Simulation summary

[PBE+rVV10L] GaGe₂SbTe₅ (P3m1, No. 156), +1.5% isotropic strain within the (0001) plane: calculated bandgap = 0.00 eV
[LDA] Ta₂O₅ (Cmmm, No. 65), -0.5% isotropic strain within the (010) plane: mean atomic volume = 13.5 A^3/atom; vs lab value: unstrained Ta2O5 (Pmmm): volume 12.73 Å³/atom (diffraction)
[PBE+U] Li2Fe3NbO8 (Cc): enthalpy of formation = -2.20 eV per atom
[PET-OMat-S (machine-learned potential)] Nb2WMo (P2/m): enthalpy of formation = -0.04 eV per atom
[PBEsol] EuGe2-type BaSi₂, pressure: 2 GPa: average DOS within approximately ±0.2 eV of the Fermi level = 0.379 states/eV per atom
[rSCAN] rock-salt ZrN (Fm-3m), -1.2% biaxial strain in the (001) plane: mean atomic volume = 11.7 A^3/atom; vs lab value: unstrained ZrN (Fm-3m): volume 11.99 Å³/atom (diffraction)
[PBE+U] NaFeHfO4 (Pmc21): enthalpy of formation = -2.73 eV per atom
[MACE-MPA-0 (machine-learned potential)] MgBe₄Au₃ (R3, No. 146) (remark: without LO-TO splitting): top zone-centre optical mode = 443 cm^-1
[PET-OMAD-S (machine-learned potential)] Si3Ge2Sn (Imm2): compression modulus = 70 GPa
[PBE+D3(BJ)] Mg2PBr (R3m): Voigt–Reuss–Hill shear modulus = 11.36 GPa, VRH Young's modulus = 30.48 GPa, c11 = 69.73 GPa, c12 = 40.51 GPa, c13 = 14.73 GPa
[LDA] α-SnO (P4/nmm): average DOS within approximately ±0.2 eV of the Fermi level = 0.065 states/eV per atom, Voigt–Reuss–Hill shear modulus = 31.32 GPa, VRH Young's modulus = 77.22 GPa, c11 = 105.6 GPa, c12 = 89.83 GPa, c13 = 16.46 GPa
[PBE+D3(BJ)] Hf3Ta2S6Se4 (P3m1), -1.2% biaxial strain in the (0001) plane: a-axis length = 3.501 Å, cell parameter along the c axis = 29.56 Å, calculated density = 7.439 g/cm^3, mean NN distance = 2.537 Å, distance from sulfur to the closest atom in its first coordination shell = 2.489 Å, longest S bond length in the first coordination shell = 2.508 Å
[PBEsol] Ni₂CuAl₃ (P4mm, No. 99), ε_[001] = +0.8%, uniaxial: mean atomic volume = 12.4 A^3/atom
[PBE] ScLuO3 (P3m1), +3.6% biaxial strain in the (0001) plane: out-of-plane strain normal to (0001) = -4.071 %
[MACE-MPA-0+D3(BJ) (machine-learned potential)] HfZrTiSiO₈ (P2, No. 3), +2% isotropic strain within the (100) plane: mean atomic volume = 12.3 A^3/atom
[LDA] YInO₃ (R32, No. 155): mean atomic volume = 13.4 A^3/atom; vs lab value: YInO3 (P63cm): volume 13.86 Å³/atom (diffraction)
[PBEsol+D3(BJ)] HgCd2SeTe2 (I-4m2): compression modulus = 52 GPa
[PBE+D3] Zn₂SSe (R3m, No. 160), pressure: 1 GPa: directionally averaged hole effective mass (harmonic mean) = 0.295 m_e
[PBEsol] GaIn₃N₄ (P4̄3m, No. 215) (remark: doubtful): Voigt–Reuss–Hill shear modulus = 60.14 GPa, VRH Young's modulus = 158.6 GPa, c11 = 189.9 GPa, c12 = 123.4 GPa, c44 = 89.34 GPa, Voigt-Reuss-Hill Poisson ratio ν_VRH = 0.318
[PBE] zinc-blende InSb (F-43m), +2% uniaxial strain along [110], other dimensions held: energy difference ΔE with respect to the unstrained lattice = 2.874 meV/atom, σ_uniaxial (tensile > 0) = 1.259 GPa
[PBEsol] delafossite ScAgO₂: Voigt–Reuss–Hill shear modulus = 39.51 GPa, VRH Young's modulus = 108.1 GPa, c11 = 210.4 GPa, c12 = 69.06 GPa, c13 = 90.85 GPa
[PET-OMat-S (machine-learned potential)] Sn₃Si₅ (R3m, No. 160), -2% isotropic strain within the (0001) plane: mean atomic volume = 25.1 A^3/atom
[LDA] Ru₂Ir₃Si₁₀ (I4/mmm, No. 139): average DOS within approximately ±0.4 eV of the Fermi level = 0.459 states/eV per atom
[MACE-MPA-0 (machine-learned potential)] Hg₆S₄SeTe (P3m1, No. 156): Voigt–Reuss–Hill shear modulus = 13.16 GPa, VRH Young's modulus = 35.73 GPa, c11 = 59.37 GPa, c12 = 34.81 GPa, c13 = 28.93 GPa, c33 = 72.31 GPa
[optB88-vdW] NbW (Cmme, No. 67): average DOS within approximately ±0.2 eV of the Fermi level = 0.627 states/eV per atom
[PBEsol] Sr₂BiTaO₆ (R3̄, No. 148), +2% isotropic strain within the (0001) plane (remark: without LO-TO splitting): top zone-centre optical mode = 731 cm^-1
[RPBE] Al₂NP (P3m1, No. 156), -2.4% isotropic strain within the (0001) plane: mean atomic volume = 15.1 A^3/atom
[PET-OMat-S+D3(BJ) (machine-learned potential)] CsRbSn₂Br₆ (P4/mmm, No. 123), (100)-plane biaxial strain: +3%, cell clamped out of plane: energy difference ΔE with respect to the unstrained lattice = 11.39 meV/atom, half-trace of the in-plane stress tensor (compression negative) = 1.424 GPa
[HSE06@PBE] Ba₄Se₃S₅ (P1, No. 1): calculated bandgap = 2.17 eV
[PBE] Ti2NbMoAl12 (Pmmm): average DOS within approximately ±0.4 eV of the Fermi level = 0.290 states/eV per atom
[MACE-MPA-0 (machine-learned potential)] CaPbO3 (I4/mcm): mean atomic volume = 14.5 A^3/atom
[vdW-DF] Ir₂Ag₃Cu₁₁ (P3m1, No. 156) (remark: doubtful: it includes the strain energy of another functional's geometry): enthalpy of formation = 0.23 eV per atom